Simulation summary

ErPt₂ Laves phase; r²SCAN+rVV10; mean atomic volume 18.1 Å³/atom; vs lab value: volume 18.11 Å³/atom (diffraction)